Simulation summary

r2SCAN+D3(BJ) gives laitakarite (Bi4Se3) ((0001)-plane biaxial strain: +2%) a lowest optical phonon at the zone centre (negative if imaginary) of 23.28 cm⁻¹.

DFT-PBEsol predicts that wurtzite BeO (space group P63mc) has a calculated smallest direct gap of 7.524 eV. Experiment gives BeO (P63mc) a band gap of 10.6 eV (wurtzite).

DFT (r2SCAN) gives HfNbP2 (hafnium niobium phosphide) (space group R3m) a resistivity from phonons at 300 K (in the basal plane) of 45.87 μΩ cm, a resistivity from phonons at 300 K (along c) of 38.54 μΩ cm, an electron-phonon coupling constant λ of 0.682 and an electrons' mean free path at 300 K of 3.337 nm.

DFT (r2SCAN) predicts that Ga3NAs2 (space group P3m1) ((10-10)-plane biaxial strain: -1.2%) has a lowest optical phonon at the zone centre (negative if imaginary) of 56.48 cm⁻¹.